formula	symmetry	system	experiment	method	remark	result
FeAl	P4/mmm	at 300 K	-	DFT-r2SCAN	metallic, and in good metals electrons carry most of the heat; the lattice part leaves out scattering by electrons, so may be too high	lattice thermal conductivity (a) 9.5 W/(m K); lattice thermal conductivity (b) 9.5 W/(m K); lattice thermal conductivity (c) 12 W/(m K)
BaCuO2	Cmcm	at 300 K	-	DFT-r2SCAN	-	median speed (heat carriers along the worst direction) 1.8 km/s; median lifetime (heat carriers along the worst direction) 4.9 ps
LaCu2Si2	I4/mmm	-	Debye temperature = 410 K (polycrystal, calorimetric, low-temperature specific heat by thermal relaxation)	DFT-r2SCAN	-	highest phonon frequency 369 cm-1; mean phonon frequency 194 cm-1; Debye temperature of the mean phonon frequency 373 K; widest phonon gap 91 cm-1; zero point energy 36.1 meV/atom; isochoric specific heat at 298 K 0.355 J/(g K)
Y3AlC3	Pmma	n-type carriers	-	r2SCAN with spin–orbit coupling	The undoped crystal's own electrons and holes change the coefficient by 10 μV/K or more up to 10²¹ per cm³ at 300 K, up to 10²¹ at 600 K and up to 10²¹ at 900 K, and the second set's often at heavier doping and lower temperature too. Those values, of which some even have their sign reversed, hang on the overlap, and on giving electrons and holes the same relaxation time. r2SCAN can close a real gap. HSE06 gives these bands no gap	Seebeck coefficient at 300 K (doping 1e+18 per cm³) 2 μV/K; Seebeck coefficient at 300 K (doping 1e+19 per cm³) 2 μV/K; Seebeck coefficient at 300 K (doping 1e+20 per cm³) 2 μV/K; Seebeck coefficient at 300 K (doping 1e+21 per cm³) 2 μV/K
LaAl3O6	C2/c	-	-	DFT-r2SCAN	-	electronic permittivity 3.10; ionic permittivity 7.60; refractive index 1.76; birefringence 0.069; reflectance below the gap 0.076; electronic polarisability 12.8 Å³ per formula unit
Cu3NbSe2S2	Cmm2	-	-	DFT-r2SCAN	-	band gap's slope at 300 K (by vibrations at a fixed lattice) -0.24 meV/K; band gap's zero point shift (by vibrations at a fixed lattice) -37 meV; band gap's shift at 300 K (by vibrations at a fixed lattice) -88 meV
stannite Cu2ZnSiS4	-	at 300 K	-	DFT-r2SCAN	-	frequency below which heat is carried (50%) 39 cm-1; frequency below which heat is carried (90%) 69 cm-1
L10 MnPd	-	-	-	DFT-r2SCAN	-	rms displacement along one axis at 0 K (Mn) 0.042 Å; rms displacement along one axis at 0 K (Pd) 0.035 Å
TmMgGa	P-62m	electrons	-	DFT-HSE06	-	Seebeck coefficient at 600 K (doping 1e+18 per cm³) -29 μV/K; Seebeck coefficient at 600 K (doping 1e+19 per cm³) -29 μV/K; Seebeck coefficient at 600 K (doping 1e+20 per cm³) -30 μV/K; Seebeck coefficient at 600 K (doping 1e+21 per cm³) -32 μV/K
Sr2Sb2O2Te3	C2/m	-	-	r2SCAN with spin–orbit coupling	The undoped crystal's own electrons and holes change the coefficient by 10 μV/K or more up to 10¹⁹ per cm³ at 600 K and up to 10¹⁹ at 900 K, and the second set's often at heavier doping and lower temperature too. Those values hang on the gap, and on giving electrons and holes the same relaxation time. r2SCAN usually makes a gap too narrow. HSE06 gives these bands a gap of 0.53 eV	undoped carriers of each sign (300 K) 2.2e+16 per cm³; undoped carriers of each sign (600 K) 1.6e+18 per cm³; undoped carriers of each sign (900 K) 9.5e+18 per cm³
GeOSe	P21/c	-	-	r2SCAN+rVV10	-	energy above hull 104 meV/atom; cohesive energy 4.20 eV/atom; density 4.27 g/cm³
CsGdP4O12	P21/c	at 600 K	-	DFT-r2SCAN	-	median free path (heat carriers) 4.7 nm; median speed (heat carriers) 1.9 km/s; median lifetime (heat carriers) 2.8 ps
Ta3B2	P4/mbm	-	-	r2SCAN with spin–orbit coupling	The undoped crystal's own electrons and holes change the coefficient by 10 μV/K or more up to 10²¹ per cm³ at 300 K, up to 10²¹ at 600 K and up to 10²¹ at 900 K, and the second set's often at heavier doping and lower temperature too. Those values hang on the overlap, and on giving electrons and holes the same relaxation time. r2SCAN can close a real gap	undoped conductivity over relaxation time (a, 300 K) 350 ×10¹⁸ per Ω m s; undoped conductivity over relaxation time (a, 600 K) 350 ×10¹⁸ per Ω m s; undoped conductivity over relaxation time (a, 900 K) 340 ×10¹⁸ per Ω m s; undoped conductivity over relaxation time (c, 300 K) 580 ×10¹⁸ per Ω m s; undoped conductivity over relaxation time (c, 600 K) 580 ×10¹⁸ per Ω m s; undoped conductivity over relaxation time (c, 900 K) 570 ×10¹⁸ per Ω m s
Mn5Ge3	P63/mcm	at 600 K	-	DFT-r2SCAN	metallic, and in good metals electrons carry most of the heat; by PBEsol, their part is 7.7 W/(m K) at 300 K; the lattice part leaves out scattering by electrons, so may be too high	lattice thermal conductivity (a) 2.4 W/(m K); lattice thermal conductivity (b) 2.4 W/(m K); lattice thermal conductivity (c) 3.5 W/(m K)
BaSnV2O8	P-3	-	-	DFT-r2SCAN	-	electron Frohlich coupling 6.42; mean longitudinal polar phonon 44 meV
Mg2HgZn2Se5	I-4m2	at 300 K	-	r2SCAN+rVV10	-	median speed (heat carriers along the worst direction) 2.0 km/s; median lifetime (heat carriers along the worst direction) 150 ps
Nb5S4	I4/m	-	-	DFT-r2SCAN	-	plasma energy (a) 2.5 eV; plasma energy (c) 3.9 eV
Sr6Cr9O2S22	R-3	-	-	DFT-r2SCAN	-	rms displacement along one axis at 0 K (Sr) 0.051 Å; rms displacement along one axis at 0 K (Cr) 0.046 Å; rms displacement along one axis at 0 K (O) 0.066 Å; rms displacement along one axis at 0 K (S) 0.055 Å
IrTaO4	I41md	n-type carriers	-	r2SCAN with spin–orbit coupling	The undoped crystal's own electrons and holes change the coefficient by 10 μV/K or more up to 10¹⁸ per cm³ at 900 K, and the second set's often at heavier doping and lower temperature too. Those values hang on the gap, and on giving electrons and holes the same relaxation time. r2SCAN usually makes a gap too narrow. HSE06 gives these bands a gap of 2.34 eV	Seebeck coefficient at 900 K (doping 1e+18 per cm³) -685 μV/K; Seebeck coefficient at 900 K (doping 1e+19 per cm³) -573 μV/K; Seebeck coefficient at 900 K (doping 1e+20 per cm³) -377 μV/K; Seebeck coefficient at 900 K (doping 1e+21 per cm³) -189 μV/K
Mg4ZrN4	P-1	holes	-	HSE06 with spin–orbit coupling	-	highest power factor over relaxation time (300 K) 9.6 ×10¹⁰ W/(m K² s); highest power factor over relaxation time (600 K) 15 ×10¹⁰ W/(m K² s); highest power factor over relaxation time (900 K) 18 ×10¹⁰ W/(m K² s)
As2Te2S	P-1	-	-	r2SCAN and r2SCAN+rVV10	-	static permittivity 13.7
Mg2ZnP2	P3m1	hole carriers	-	HSE06 with spin–orbit coupling	-	Seebeck coefficient at 900 K (doping 1e+18 per cm³) 658 μV/K; Seebeck coefficient at 900 K (doping 1e+19 per cm³) 461 μV/K; Seebeck coefficient at 900 K (doping 1e+20 per cm³) 275 μV/K; Seebeck coefficient at 900 K (doping 1e+21 per cm³) 130 μV/K
LiAg3Ru2O6	C2/m	-	-	PBEsol+U	without LO-TO splitting	top optical phonon 655 cm⁻¹
RbCdPO4	P21/m	-	-	DFT-r2SCAN	-	rms displacement along one axis at 0 K (Rb) 0.052 Å; rms displacement along one axis at 0 K (Cd) 0.042 Å; rms displacement along one axis at 0 K (P) 0.045 Å; rms displacement along one axis at 0 K (O) 0.065 Å